First-principles data

crystal; symmetry; system; theory; remark; result; lab value
Co5Ru2Si; #55; -; r2SCAN, with independent particles; -; "248 nm k value of the film 2.47; thin-film refractive index (n) at λ = 248 nm 1.44"; -
Ca2HoTaO6; #14; -; r2SCANh, of the electrons alone, at long wavelengths; -; "refractive index anisotropy (Δn) 0.022; n 1.975"; -
GaP (gallium(III) phosphide); -; temperature: 300, grain: 1; r²SCAN; -; "lattice thermal conductivity along the most conductive direction at 300 K (BTE, r2SCAN) 102.07 W/mK; directionally averaged lattice thermal conductivity κl at 300 K for a monoisotopic composition (Peierls–Boltzmann equation, r2SCAN) 112.97 W/mK; Γ_4ph/Γ_total of heat-carrying phonons at 300 K (r2SCAN, BTE) 14.8 %; thermal-conductivity-weighted median phonon mean free path at 300 K from r2SCAN BTE calculations 730.7 nm; r2SCAN-BTE κl ∥ a at 300 K 102.07 W/mK; b-axis lattice thermal conductivity at 300 K from the Boltzmann transport equation with r2SCAN 102.07 W/mK"; thermal conductivity = 77 W/(m K) (300 K, handbook value)
Y3Ni4Zn2; Amm2; (100) surface, no spin; r2SCAN+rVV10; perhaps lowered by a distortion; surface energy 1.63 J m⁻²; -